DFT results

Task: estimate the r2SCAN meta-GGA result for SrLiAuGeS$_{2}$Se$_{2}$ (No. 1).
Answer: transverse speed of sound in a polycrystal 1.721 km/s and elastic Debye temperature 198.7 K

Task: estimate the GGA-PBEsol result for InGaAl2O6 (R3m) (remark: without LO-TO splitting).
Answer: top optical phonon 699 cm⁻¹

Q: What does PBEsol+D3(BJ) give for CdGeN$_{2}$ (No. 122) (+1.6% biaxial strain parallel to (001))?
A: The calculated smallest direct gap is 0.760 eV.

Task: estimate the r2SCAN meta-GGA result for K3BrI2 (P-3m1).
Answer: energy of formation -1.9 eV per atom

Task: estimate the DFT-LDA result for CaMg$_{2}$S$_{3}$ (No. 71).
Answer: calculated smallest direct gap 2.888 eV

Task: estimate the rVV10 result for Ti$_{2}$HgCl$_{4}$ (No. 12) (pressure: 2 GPa).
Answer: lowest optical phonon at the zone centre (negative if imaginary) 17.87 cm⁻¹

Task: estimate the BEEF-vdW result for NbIrZn (Cmcm).
Answer: volume 16 Å³ per atom

Task: estimate the PET-OMAD-S (machine-learned potential) result for KS (No. 194).
Answer: energy of formation -1.0 eV per atom
When K2S2 (P-62m) is measured, the formation enthalpy is -432.2 kJ/mol (298 K).

Task: estimate the MACE-MPA-0 (machine-learned potential) result for NiCuAl$_{2}$ (No. 119).
Answer: elastic constant C11 158.7 GPa, elastic constant C12 165.4 GPa, elastic constant C13 90.09 GPa, elastic constant C33 230.5 GPa and elastic constant C44 65.66 GPa

Task: estimate the SevenNet-0 (machine-learned potential) result for Li$_{2}$SnGeSe$_{3}$S (No. 8) (+1.6% biaxial strain parallel to (100)).
Answer: volume 25 Å³ per atom

Task: estimate the r2SCAN meta-GGA result for Ba$_{3}$Ga$_{2}$WO$_{9}$ (No. 164) (with the lattice vectors of Ba$_{3}$In$_{2}$WO$_{9}$).
Answer: mean distance to the nearest neighbour 2.150 Å and mean distance from the Ga site to its 6 nearest neighbours 2.155 Å

Task: estimate the r2SCAN meta-GGA result for zinc-blende CdS (No. 216).
Answer: lattice constant a 5.883 Å, density 4.712 g/cm³, mean distance to the nearest neighbour 2.548 Å, shortest distance from Cd to its first shell of neighbours 2.548 Å and longest distance from Cd to its first shell of neighbours 2.548 Å
As measured, CdS (F-43m) has a = 5.82 Å (zincblende, 300 K) and a density of 4.82 g/cm³ (cubic).

Task: estimate the PET-MAD-S 1.6+D3(BJ) (machine-learned potential) result for MgHg$_{6}$Te$_{7}$ (No. 160) (uniaxially strained by +1.6% along [0001]).
Answer: lowest optical phonon at the zone centre (negative if imaginary) 12.94 cm⁻¹

Task: estimate the SevenNet-0 (machine-learned potential) result for Mg$_{3}$ZnN (No. 221).
Answer: bulk modulus 52 GPa

Task: estimate the GGA-PBEsol result for GaAl$_{6}$P$_{3}$As$_{4}$ (No. 12).
Answer: energy of formation -0.3 eV per atom

Task: estimate the r2SCAN meta-GGA result for CsCl-type CoSi (Pm-3m) (+0.5% uniaxial strain along [001]) (remark: without LO-TO splitting).
Answer: top optical phonon 291 cm⁻¹
In experiments on unstrained CoSi (P213), the highest zone-centre phonon is 420 cm⁻¹ (single crystal, infrared reflectivity).

Q: What does PBE0+SOC give for CsCuSe (Cmcm) (+1.2% uniaxial strain along [100]) (remark: without LO-TO splitting)?
A: The top optical phonon is 327 cm⁻¹.

Q: What does DFT-LDA give for Rh$_{2}$CdLi$_{3}$ (No. 65)?
A: The energy of formation is -0.2 eV per atom.

Task: estimate the GLLB-SC result for B$_{5}$N$_{4}$P (No. 82).
Answer: hole mass (harmonic mean over directions) 0.577 m_e

Task: estimate the HSE06 hybrid DFT result for TaPt (No. 51) (uniaxially strained by -2% along [001]) (remark: without LO-TO splitting).
Answer: top optical phonon 179 cm⁻¹

Q: What does r2SCAN+D4 give for ordered GaP$_{0.75}$As$_{0.25}$ (No. 156) (ε$_{biax}$ = +1% in the (11$\bar{2}$0) plane, all other strains zero)?
A: The mean electronic relative permittivity is 9.716 and the long-wavelength refractive index (mean over directions) is 3.117.

Q: What does GGA-PBEsol give for Cs2GeCl2Br2 (I4/mmm)?
A: The bulk modulus is 19 GPa.

Q: What does GGA-PBEsol give for V3SnO8 (Immm)?
A: The bulk modulus is 231 GPa.

Q: What does PET-OMAD-S (machine-learned potential) give for Ag$_{3}$AlB$_{8}$ (No. 191)?
A: The volume is 10 Å³ per atom.